Calculated properties

At the HSE12s level, stannite Cu2CdSnS4 (space group I-42m) (remark: doubtful) shows a calculated widest gap in the density of states around E_F of 1.284 eV. Experimentally, it has a band gap of 1.45 eV.
At the GGA-PBEsol level, a neutral zinc vacancy (VZn) (site 1 of 2) in MgZn3Si2O8 (space group C2) (28-atom supercell) shows a calculated widest gap in the density of states around E_F of 3.270 eV and a calculated energy of the lowest unoccupied state relative to the highest occupied state of 0.000 eV.